At the r²SCAN level, NiV2Si2 in C2/m, #12 shows a V/N of 12.8 Å^3/atom.
At the r2SCAN+U level, post-perovskite Fe2O3 in Cmcm, #63 shows a V/N of 9.6 Å^3/atom. Experiment gives Fe2O3 (R-3c) a volume of 10.06 Å³/atom (diffraction).
According to r²SCAN, MnCr2B2 in P4/mbm, #127 has a V/N of 9.0 Å^3/atom.
According to r2SCAN+rVV10, C16H14O2 in P21 has a V/N of 9.1 Å^3/atom.
At the r²SCAN level, Pt4GeSi in P4/mmm shows a V/N of 16.0 Å^3/atom.
At the r²SCAN level, As2Te2O9 in Cc, #9 shows a V/N of 14.4 Å^3/atom.
According to r²SCAN, In3Rh2Ca2 in C2/m, #12 has a V/N of 22.2 Å^3/atom.
According to r2SCAN+rVV10, Re2TlCsO8 in P-3m1, #164 has a V/N of 24.2 Å^3/atom.
According to r2SCAN+rVV10, C12H13CuN3O6 in P-1 has a V/N of 9.3 Å^3/atom.
At the r²SCAN level, Tl2GeF4 in Fmm2, #42 shows a V/N of 22.7 Å^3/atom.
According to r2SCAN+rVV10, RbMgInP2 in C2/m has a V/N of 28.2 Å^3/atom.
According to r²SCAN, B2 LiMg in Pm-3m has a V/N of 20.2 Å^3/atom.
At the r²SCAN level, AuPd2Mg2 in Cmc21, #36 shows a V/N of 16.3 Å^3/atom.
According to r2SCAN+rVV10, C19H3Cl9N2S2 in P-1, #2 has a V/N of 15.1 Å^3/atom.
According to r2SCAN+rVV10, ScTlK2Cl6 in R3, #146 has a V/N of 30.5 Å^3/atom.
According to r2SCAN+rVV10, AgTlTe in Pnma, #62 has a V/N of 27.7 Å^3/atom. Experimentally, it has a volume of 27.63 Å³/atom (diffraction).